Calculated properties

crystal & space group & case & theory & remark & result & experimental value \\
\hline
MgLa$_{2}$Al$_{7}$ intermetallic & P$\bar{4}$m2 & - & r²SCAN & - & formation energy -0.4 eV per atom & - \\
SC16 GaAs & - & - & HISS & - & calculated lowest direct bandgap 0.336 eV & GaAs (sphalerite, F-43m): band gap 1.43 eV (at Γ) \\
iron indium silicide Fe$_{6}$InSi & P4/mmm & - & r²SCAN & doubtful: it relaxed to a cell whose proportions differ from the given one's by over 8% & bulk modulus 156 GPa & - \\
Ag$_{5}$Sn intermetallic & R32 & - & r²SCAN & - & ρ$_{ph}$(300 K) in the ab plane 11.31 μΩ cm; phonon-induced electrical resistivity in the c direction at room temperature 9.903 μΩ cm; e-ph coupling constant 0.366; electronic mean free path at room temperature 13.06 nm & - \\
PtTe2 & P-3m1 & - & rMS-RPBEl & - & N(E) within ~0.4 eV of E$_{F}$ 0.389 states/eV per atom & - \\
magnesium lanthanum nickel silicide MgLaNiSi$_{2}$ & I$\bar{4}$m2 & - & r²SCAN & doubtful & Drude ħω_p (rms average over x, y and z) 3.679 eV; basal-plane Drude plasma energy ħω_p 3.867 eV & - \\
L10 CoFe & P4/mmm & - & HSE & doubtful & atomic volume 13 Å^3/atom & CoFe (Pm-3m): volume 11.66 Å³/atom (diffraction) \\
Pb$_{3}$GeS$_{4}$ & Amm2 & same cell size and shape as Pb$_{3}$SnS$_{4}$ & GGA-PBEsol & - & calculated lowest direct bandgap 0.956 eV & - \\
ZrAg$_{5}$Ga intermetallic & P4/mmm & - & GGA-PBEsol & - & bulk modulus 98 GPa & - \\
CsIF$_{6}$ & R$\bar{3}$ & (10$\bar{1}$0) biaxial strain, ε$_{∥}$ = +2%, ε$_{⊥}$ = 0 & GGA-PBEsol & - & lowest optical-branch frequency at the BZ center (negative for an imaginary mode) 22.34 1/cm; relative permittivity ε$_{r}$ (electronic contribution, averaged over directions) 2.291; n$_{∞}$ (orientational average) 1.514 & - \\
GaPSe$_{4}$ & P$\bar{4}$2c & at a pressure of 1.5 GPa & HSEsol+SOC & - & calculated lowest direct bandgap 2.232 eV & - \\
ordered Al$_{0.5}$Ga$_{1.5}$PN & I4/mmm & - & HSE & - & formation energy 0.3 eV per atom & - \\
lithium niobium oxide Li$_{3}$NbO$_{4}$ & I4/mmm & (110) biaxial strain, ε$_{∥}$ = +1.5%, ε$_{⊥}$ = 0 & r²SCAN & - & average nearest-neighbor distance 2.012 Å; minimum first-shell coordination distance d$_{min}$ of O 1.910 Å; largest O–ligand distance in the first coordination shell 2.380 Å & - \\
cubic inverse perovskite Ca$_{3}$GeO & - & - & PET-OMat-S (machine-learned potential) & - & atomic volume 21 Å^3/atom & volume 21.14 Å³/atom (diffraction) \\
ZnPbBr$_{2}$I$_{2}$ & C2/m & - & r2SCAN+rVV10 & - & harmonic mean of the directional hole effective masses 0.671 m₀ & - \\
cerium copper oxide Ce$_{2}$CuO$_{4}$ & Cmce & - & GGA-PBEsol & without LO-TO splitting & highest-frequency Γ mode without LO–TO splitting 595 1/cm & - \\
ordered Mg$_{0.25}$Cd$_{0.25}$Hg$_{0.5}$Se & I$\bar{4}$2m & +0.8% [100] uniaxial strain & GW (G0W0@r2SCAN) & - & calculated lowest direct bandgap 1.079 eV & - \\
CsRbNa2S2 & P4mm & - & WC & - & Θ$_{D}$ (elastic) 212.9 K & - \\
PdSiTe & F$\bar{4}$3m & - & AM05 & without LO-TO splitting & highest-frequency Γ mode without LO–TO splitting 172 1/cm & - \\
BaPt2Au4 & I4/mmm & - & SCAN & - & N(E) within ~0.2 eV of E$_{F}$ 0.414 states/eV per atom & - \\
ruthenium oxide RuO$_{4}$ & C2/c & - & r2SCAN+D3(BJ) & - & atomic volume 15 Å^3/atom & - \\
Ba$_{4}$GeP & P4/mmm & - & SCAN & - & N(E) within ~0.4 eV of E$_{F}$ 0.521 states/eV per atom & - \\
silver aluminum sulfide AgAlS$_{2}$ & R$\bar{3}$m & +2% biaxial strain parallel to (0001) & HSE & - & calculated energy band gap 2.8 eV & unstrained AgAlS2 (I-42d): band gap 3.13 eV (single crystal, room-temperature gap) \\
hafnium zinc nitride Hf$_{2}$ZnN & P6$_{3}$/mmc & at a pressure of 1.5 GPa & r²SCAN & - & N(E) within ~0.2 eV of E$_{F}$ 0.369 states/eV per atom & - \\